DFT results

[GW (G0W0@PBE)] cubic BTO, at the lattice parameters of PbTiO₃: theoretical bandgap = 3.13 eV; vs expt.: unstrained BaTiO3 (Pm-3m): band gap 3.41 eV (thermal gap from high-temperature equilibrium conductivity (above 600 C), conductivity minimum vs PO2)
[r2SCAN+rVV10] TaRuN (space group #129): theoretical bandgap = 0.00 eV
[DFT-LDA] CdSnPCl (space group #156): theoretical bandgap = 0.00 eV
[GGA-PBEsol] Si₅CGe₄ (space group #160), uniaxially strained by +2% along [0001], zero transverse strain: theoretical bandgap = 0.00 eV
[HSEsol] magnesium tin nitride (MgSnN₂) (space group #156): theoretical bandgap = 0.66 eV; vs expt.: MgSnN2 (alloy, Fm-3m): band gap 2.3 eV
[HSE06 hybrid DFT] GeBi₂Te₄, 2D slab: theoretical bandgap = 0.60 eV
[GGA-PBEsol] Ba₂ZnSb₂ (space group #72), (001) plane strained biaxially by -1%: theoretical bandgap = 0.19 eV
[PBEsol0] TiAsCl (space group #156), (0001) plane strained biaxially by +1%: theoretical bandgap = 1.99 eV
[GGA-PBE] ZrSi₂O₆ (space group #21): theoretical bandgap = 5.10 eV
[AM05] ScGaAl2N4 (space group P4/mmm): theoretical bandgap = 0.67 eV
[HSE06@PBE] SrAl₆HfO₁₂ (space group #5), (001) plane strained biaxially by +0.75%: theoretical bandgap = 5.14 eV
[DFT-LDA] MoWS₂Se₂ (space group #187), (0001) plane strained biaxially by +0.75%: theoretical bandgap = 0.76 eV; vs expt.: MoWS2Se2 (alloy, P63/mmc): optical gap 1.74 eV (nanostructure, UV-Vis absorbance)